DFT results

formula, space group, system, experimental value, method, remark, result
WSTe, -, "2D sheet, two monolayers in the same orientation, sulfur above tellurium", -, HSE06@PBE, doubtful, electron affinity 2.72 eV
Nb5Mn, Cmmm, -, -, GGA-PBEsol, -, DOS near EF (about ±0.4 eV) 1.029 states/eV per atom
MoWSiGe3, Cm, 2 + 2 superlattice, -, r²SCAN, -, DOS near EF (about ±0.4 eV) 0.173 states/eV per atom; Voigt–Reuss–Hill shear modulus 166.0 GPa; Young's modulus (Voigt–Reuss–Hill average) 387.0 GPa; polycrystalline Poisson's ratio ν (Hill average) 0.166; longitudinal wave speed cL in a polycrystal 6.454 km s⁻¹; vt (polycrystal) 4.086 km s⁻¹
FeWSc, "Imma, orthorhombic", -, -, r²SCAN, -, DOS near EF (about ±0.4 eV) 0.725 states/eV per atom; spin polarization P close to the Fermi level 7.57 %; maximum local spin moment 1.940 Bohr magnetons
MgBaSbH, "P4/nmm, tetragonal", -, -, r²SCAN, -, conduction-band effective mass 0.45 mₑ
cubic PbBaO₃, "Pm3̄m, cubic", -, -, r²SCAN, -, ΔHf -1.90 eV per atom
Fe₃Ti₂As₂, "R3m, rhombohedral", -, -, LDA, -, theoretical E_gap 0.69 eV
Pt₂Rb₃CsSb₄, "Amm2, orthorhombic", -, -, r²SCAN, -, mean atomic volume 37.2 Å³ per atom
Nb₂LaSi₂C, "P4/mmm, tetragonal", -, -, MACE-MPA-0 (machine-learned potential), -, elastic modulus C44 69.15 GPa; maximum zone-centre phonon frequency ω_max of the modelled cell 459.1 1/cm; polycrystalline Poisson's ratio ν (Hill average) 0.287; longitudinal wave speed cL in a polycrystal 6.377 km s⁻¹; vt (polycrystal) 3.486 km s⁻¹; Debye temperature from elastic wave velocities 444.3 K
cubic SrF2, Fm-3m, -, volume 15.54 Å³/atom (diffraction), r²SCAN, -, mean atomic volume 16.2 Å³ per atom
Nb₂Se₃, "P2₁/m, monoclinic", -, "a = 6.503, b = 3.434, c = 9.215 Å (diffraction, on the paper's own axes), density 7.012 g/cm³ (Mo2S3 type, X-ray density, X-ray diffraction)", r²SCAN, -, a-axis lattice constant 6.603 Å; cell length b 3.471 Å; c-axis length 9.282 Å; density 6.803 g/cm^3; avg. NN distance rNN 2.578 Å; conventional unit cell angle β 104.1 deg
Os8AlGa, P4/m, 1 + 1 superlattice, -, optB86b-vdW, -, DOS near EF (about ±0.4 eV) 0.966 states/eV per atom